DFT results

crystal & symmetry & system & expt. & functional & result \\
\hline
Hf$_4$S$_5$Te$_3$ & No. 6 & under uniaxial strain of +0.8% in the [100] direction & - & rVV10 & lowest zone-centre optic mode frequency (negative when imaginary) 18.40 cm^-1 \\
CdSr$_2$Ba & No. 139 & - & - & HISS & atomic volume 48.2 Å³/atom \\
ReB2-type RuB$_2$ & - & under uniaxial strain of -1% in the [0001] direction & unstrained RuB2 (Pmmn): volume = 8.97 Å³/atom (diffraction) & PBEsol & atomic volume 8.7 Å³/atom \\
Hf$_4$AsGaN$_2$ & No. 187 & - & - & r2SCAN & electron-phonon resistivity at 300 K 47.0 μΩ·cm \\
Au$_5$Y & No. 216 & - & - & HSEsol & theoretical E$_g$ 0.00 eV \\
CaSrSe$_6$ & No. 81 & - & - & AM05 & E$_{form}$ -1.00 eV atom⁻¹ \\
MgMnIn$_2$F$_6$ & No. 225 & - & - & PBEsol & magnetic moment per atom 0.50 μB/atom \\
Ga$_2$Mg$_6$N & No. 225 & - & - & WC & E$_{form}$ -0.34 eV atom⁻¹ \\